Computed values

Crystal; Symmetry; System; lab value; Functional; V/N [A^3/atom]
ordered GeS0.4Se0.6; Immm, no. 71; -; -; PBEsol; 20
Al4NPAs2; R3m, no. 160; -; -; GFN1-xTB (tight binding); 19
alpha-PbF2; Pnma, no. 62; -; volume = 16.01 Å³/atom (diffraction); PET-MAD-S 1.6 (machine-learned potential); 16
Hf3NiSi4; Pm, no. 6; under biaxial strain of +0.75% in the (010) plane; -; PBE; 16
Ti3Co3Si2Ge; P-6, no. 174; under biaxial strain of -2% in the (0001) plane; -; CHGNet 0.3.0 (machine-learned potential); 13
SnSi5C6; P3m1; -4.5% uniaxial strain along [0001]; -; SevenNet-l3i5 (machine-learned potential); 11
Ag3Cu3Sb2; Pmm2, no. 25; -; -; PET-OMat-S (machine-learned potential); 18
Zn2SeTe; P3m1; -; -; PBE; 26
C; Fd-3m; -; volume = 5.67 Å³/atom (diffraction); AM05; 6
Ti2NbTa2C5; R3m, no. 160; -0.75% [0001] uniaxial strain; -; r2SCAN; 11
Li2HN; R3m, no. 160; -; -; SevenNet-0 (machine-learned potential); 9
ordered Ta1.5Nb0.5O5; Cm, no. 8; under biaxial strain of -1.5% in the (100) plane; -; PET-OMat-S (machine-learned potential); 14
AlAsO4; I-4, no. 82; under biaxial strain of -0.8% in the (001) plane; unstrained AlAsO4 (P3121): volume = 13.66 Å³/atom (diffraction); PBEsol; 16
cubic SrHfO3; -; P = 12 GPa; -; r2SCAN; 13
double perovskite Ba2ScNbO6; -; -; -; PET-OMat-S (machine-learned potential); 14
VTiCN; P4/mmm, no. 123; +1% [001] uniaxial strain; -; PBEsol; 9
Y2Ni2O3S3; P-4m2, no. 115; -; -; PBEsol; 15
rock salt SnSb; -; -2% [111] uniaxial strain; unstrained SnSb (Fm-3m): volume = 28.79 Å³/atom (diffraction); MACE-MPA-0 (machine-learned potential); 29
ordered InP0.5Sb0.5; R3m, no. 160; under biaxial strain of -2% in the (0001) plane; -; PBE; 30
CsRbPbBrI5; Imm2, no. 44; -; -; PET-OMAD-S (machine-learned potential); 42
Sr2MgWO6; I4/m; at 20 GPa; -; PBEsol; 11
cubic SrNbO3; -; -; SrNbO3 (Pnma): volume = 13.07 Å³/atom (diffraction); MACE-MPA-0 (machine-learned potential); 14
Pb3ZrTi2O9; Cm, no. 8; under biaxial strain of +1% in the (001) plane; -; PET-MAD-S 1.6 (machine-learned potential); 14
AlB7N8; Cm; -; -; GFN1-xTB (tight binding); 7
GaAs; -; under biaxial strain of +1.5% in the (001) plane; unstrained GaAs (F-43m): volume = 22.59 Å³/atom (diffraction); rSCAN; 23
tetragonal BaTiO3; P4mm; -; volume = 12.81 Å³/atom (298 K, diffraction); PBE; 13
InAlGa2S6; Cm, no. 8; -; -; MACE-MPA-0 (machine-learned potential); 21
CsAu3S2; P-3m1; -; volume = 28.11 Å³/atom (diffraction); PBE; 33
MgSnCSe; R3m, no. 160; -1.6% [11-20] uniaxial strain; -; RPBE; 23
ordered ZnS0.5Te0.5; P3m1, no. 156; -; -; PET-OMAD-S (machine-learned potential); 23
TiNbO4; Cmmm, no. 65; -; -; WC; 11
MnSbS2Br; C2/m, no. 12; FM spin arrangement; MnSbS2Br (C2/m): volume = 23.38 Å³/atom (diffraction); PBEsol; 22